When CrB4 (Pnnm) is measured, the bulk modulus is 232 GPa.
Task: estimate the PET-OMAD-S (machine-learned potential) result for CrB4 (Pnnm).
Answer: bulk modulus 263 GPa